DFT results

With PBEsol, we obtain for BaO₆BrCl (Cc) (+1.6% biaxial strain in the (010) plane) a cell length a of 12.30 Å, a b lattice parameter of 7.888 Å, a c-axis length of 8.541 Å, a D_calc of 3.612 g/cm^3, an average nearest-neighbor distance of 1.718 Å and a shortest bond length from Ba to its first coordination sphere of 2.756 Å.
With SevenNet-0 (machine-learned potential), we obtain for Li2HgSiTe4 (I-42m) a compression modulus of 25 GPa.
With PBE, we obtain for Mo₂Re₂ZnAl (Cm) an average volume per atom of 15.1 A^3/atom.
Calculations on iron oxychloride (FeOCl) (P2/c) with rev-vdW-DF2 yield an average volume per atom of 15.9 A^3/atom. In experiments on FeOCl (Pmmn), the volume is 16.47 Å³/atom (diffraction).
Calculations on ordered LaSb₀.₂₅P₀.₇₅ (Pm3̄m) with PET-MAD-S 1.6 (machine-learned potential) yield an isotropic aggregate VP of 4.609 km/s, a transverse sound velocity vt of the polycrystalline aggregate of 2.801 km/s and an elastic-constant Debye temperature TD of 298.8 K.
Calculations on Y2MnSe4 (Fd-3m) (on the lattice of Y2ZnSe4) with revPBE yield a total magnetic moment per atom of 0.71 Bohr magnetons per atom.
With PBE, we obtain for Ba₂CoReO₆ (Fm3̄m) a maximum local spin moment of 2.336 μB.
With PBE+D3(BJ), we obtain for Bi₂Sr₂CdCu₂O₈ (I4/mmm) a D_calc of 7.395 g/cm^3, an average nearest-neighbor distance of 2.158 Å, a cell length a of 3.732 Å, a c-axis length of 30.98 Å and an average distance from the Cd site to its 8 nearest neighbors of 2.463 Å.
Calculations on Cr₃Ge (Pm3̄n) (on the lattice of Cr3Si) with MACE-MPA-0 (machine-learned potential) yield a softest optical mode frequency at q = 0 (negative if unstable) of 168.6 cm-1.
With r2SCAN+rVV10, we obtain for W₃MoGeSi₇ (Cm) a density of states within about 0.4 eV of the Fermi energy of 0.107 states/eV per atom.
With r2SCAN, we obtain for Hf₂Zr₂Se₅Te₃ (Pm) (+2.4% biaxial strain in the (100) plane) a calculated VBM–CBM gap of 0.00 eV.
Calculations on ordered SnS₀.₈Se₀.₂ (Immm) with PBE yield a cell length a of 4.163 Å, a b lattice parameter of 5.898 Å, a c-axis length of 20.82 Å, a D_calc of 5.203 g/cm^3, an average nearest-neighbor distance of 2.923 Å and a shortest bond length from Se to its first coordination sphere of 2.949 Å.
Calculations on CrMn₃O₈ (C2/m) (+1.6% uniaxial strain along [001]) with MACE-MPA-0 (machine-learned potential) yield an average volume per atom of 9.8 A^3/atom.
With SevenNet-0 (machine-learned potential), we obtain for rhombohedral lithium niobate (R3c) (+1.6% uniaxial strain along [11-20]) a softest optical mode frequency at q = 0 (negative if unstable) of 131.8 cm-1.
Calculations on rock salt lead sulfide (at 1.5 GPa) with PET-OMAD-S (machine-learned potential) (remark: without LO-TO splitting) yield an ω_max(Γ) of 89 cm-1. When PbS (Fm-3m) at ambient pressure is measured, the highest zone-centre phonon is 65 cm⁻¹ (at 300 K).
Calculations on a sheet of WS2 with LDA yield an EA of 3.95 eV.
With AM05, we obtain for Mg₂SeSO₂ (R3m) an average volume per atom of 15.5 A^3/atom.
Calculations on an ultrathin sheet of Mo₂ReS₅Se with PBE (remark: doubtful) yield a work function of 4.49 eV.
With SevenNet-0 (machine-learned potential), we obtain for CuScO2 (P-6m2) an average volume per atom of 12.7 A^3/atom. As measured, CuScO2 (P63/mmc) has a volume of 12.74 Å³/atom (290 K, diffraction).
Calculations on PbCdSe₂ (P6̄m2) (on the lattice of PbZnSe2) with r2SCAN+rVV10 yield an average nearest-neighbor distance of 2.649 Å and an average distance from the Cd site to its 3 nearest neighbors of 2.526 Å.
Calculations on Mg₂CuGeO₄ (Cm) (-0.75% uniaxial strain along [001]) with optB88-vdW yield a density of states within about 0.2 eV of the Fermi energy of 0.302 states/eV per atom, an elastic strain energy of 0.249 meV/atom and an axial stress under uniaxial loading (tensile positive) of -0.812 GPa.
With MACE-MPA-0+D3(BJ) (machine-learned potential), we obtain for LuTaO4 (P-421m) an average volume per atom of 12.7 A^3/atom. Experimentally, LuTaO4 (P2/c) has a volume of 11.92 Å³/atom (diffraction).
With PBE+D3(BJ), we obtain for TiPt3SSe7 (P3m1) a density of states within about 0.4 eV of the Fermi energy of 0.294 states/eV per atom, a near-EF spin polarization of 10.43 % and a maximum local spin moment of 0.122 μB.
Calculations on RbKAl₂H₈ (Cmmm) with r2SCAN+rVV10 yield a formation energy per atom of -0.26 eV/atom.
Calculations on Mg₂CdZn₂O₅ (R3m) (R3m order with 10% unlike pairs) with SevenNet-l3i5 (machine-learned potential) yield an average volume per atom of 13.2 A^3/atom.
Calculations on VGe3 (Pm-3n) (+2.4% uniaxial strain along [111]) with PBEsol yield a cell length a of 5.010 Å, a D_calc of 7.107 g/cm^3, an average nearest-neighbor distance of 2.570 Å, a shortest bond length from Ge to its first coordination sphere of 2.505 Å, a maximum first-shell bond length around germanium of 3.124 Å and an average transverse strain of -1.309 %.
Calculations on ordered GaTe₀.₂₅Se₀.₇₅ (P3m1) (-1.5% uniaxial strain along [1-100]) with PBE+D3(BJ) yield an average transverse strain of 0.363 %.
Calculations on alpha-silicon nitride (P31c) with PBEsol yield a formation energy per atom of -1.26 eV/atom. Experiment gives it a formation enthalpy of -828.9 kJ/mol, or -1.227 eV/atom (α).
Calculations on Pb₂FeNbO₆ (P4/mmm) (+2.4% biaxial strain in the (001) plane) with PBE (remark: not the ground state) yield an average volume per atom of 13.3 A^3/atom.
With PBE+U, we obtain for EuCuAl₄ (Cmcm) an average volume per atom of 18.8 A^3/atom.
Calculations on an ultrathin sheet of boron antimonide (BSb) (+2.4% biaxial strain in its plane) with PBE+D3(BJ) yield an EA of 4.23 eV.
With PBE, we obtain for TiCoAg₂Al₂ (Amm2) a D_calc of 6.823 g/cm^3, an average nearest-neighbor distance of 2.601 Å, a cell length a of 4.303 Å, a b lattice parameter of 4.195 Å, a c-axis length of 10.15 Å and an average distance from the Ag site to its 12 nearest neighbors of 2.827 Å.